Within DFT (LDA), a (010) film of Li2TlCl3 (about 8 Å thick (on the ordered crystal's own axes), with In for the outermost Tl) is found to have a theoretical smallest direct gap of 3.144 eV. ZrGeSSe3 [Cmc21, orthorhombic] was studied in vdW-DF3-opt1, where its theoretical smallest direct gap equals 0.730 eV. A freestanding sheet of TiSn2Pt2Se10 [C2/m, monoclinic] (2-layer stack) was studied in HSE06+D3(BJ), where its theoretical smallest direct gap equals 1.139 eV. Within HISS+SOC, a freestanding sheet of Hf3ZrSe6Te2 [Cm, monoclinic] (number of layers: 1) is found to have a theoretical smallest direct gap of 0.721 eV. Within DFT (LDA), a Sn5HgSe6(010) slab [C2/m, monoclinic] (12.5-Å-thick slab) is found to have a theoretical smallest direct gap of 0.572 eV. a LiNbO3-type magnesium metastannate(11-20) slab (7.9-Å-thick slab) was studied in HSEsol, where its theoretical smallest direct gap equals 2.714 eV. Within DFT-HSE06, RbBiF6 [R-3] is found to have a theoretical smallest direct gap of 5.424 eV. SrMg2CrN4 [Pmn21, orthorhombic] was studied in DFT-HSE06, where its theoretical smallest direct gap equals 2.962 eV. The (11-20) surface of Ga3B2NP4 [R3m] (3.4 Å film) was studied in DFT-HSE06, where its theoretical smallest direct gap equals 2.656 eV. KTaO3 (potassium tantalum oxide) [C2/c, monoclinic] was studied in HLE17, where its theoretical smallest direct gap equals 3.495 eV. Experiment gives KTaO3 (Pm-3m) a smallest direct gap of 4.15 eV (295 K, spectroscopic ellipsometry). Mg2GeO4 [Pbam] was studied in DFT-HSE06, where its theoretical smallest direct gap equals 5.410 eV. In the lab, Mg2GeO4 (spinel, Fd-3m) shows an optical gap of 5.1 eV (film, spectroscopic ellipsometry). A sheet of LaHBr2 [P63/mmc] (3 layers) was studied in r²SCAN+rVV10, where its theoretical smallest direct gap equals 4.366 eV.